First-principles data

Crystal	Space group	Theory	Result	measured
Hf4O	No. 148	r²SCAN	resistivity times mean free path along worst axis 69.9 ×10⁻¹⁶ Ω m²	-
C11H6F5NO2	P-1	r2SCAN+rVV10	calculated least direct gap 2.86 eV	-
Y3MgZn8	R3m	r²SCAN	mean Bader charge (Y) 1.47 e; mean Bader charge (Mg) 1.48 e; mean Bader charge (Zn) -0.73 e	-
BaMg9Zn3	No. 12	r²SCAN	states at the Fermi level per eV per atom of its element (Ba 5d) 1.07; states at the Fermi level per eV per atom of its element (Zn 3d) 0.004	-
C5H12MgN2O9	No. 2	r2SCAN+rVV10	mean electron mass 14.00 electron masses	-
YZrRu2	No. 123	r²SCAN	volume 18.3 Å³ per atom	-
BaZr4N6	No. 63	r²SCAN	hole mass (along a) 0.83 m_e; hole mass (along b) 1.9 m_e; hole mass (along c) 4.3 m_e	-
CsMgZn3P3	No. 25	r²SCAN	distance to the next valence band 0.00 eV	-
Mg3Pd	No. 185	r²SCAN	volume 19.2 Å³ per atom	volume = 19.39 Å³/atom (293 K, diffraction)
KZnScS3	No. 63	r2SCAN shifted to the HSE06 gap	refractive index at 589 nm (along a) 2.43; refractive index at 589 nm (along b) 2.23; refractive index at 589 nm (along c) 2.41	-
Zr4N	No. 221	r²SCAN	volume 19.0 Å³ per atom	-
C12H12CuN2O2S	No. 2	r2SCAN+rVV10	electrons per atom (filled shells, N 2p) 3.7; band centre from the valence band top (filled shells, N 2p) -4.61 eV; electrons per atom (filled shells, H 1s) 0.7; band centre from the valence band top (filled shells, H 1s) -6.10 eV; electrons per atom (filled shells, Cu 3d) 9.3; band centre from the valence band top (filled shells, Cu 3d) -2.04 eV	-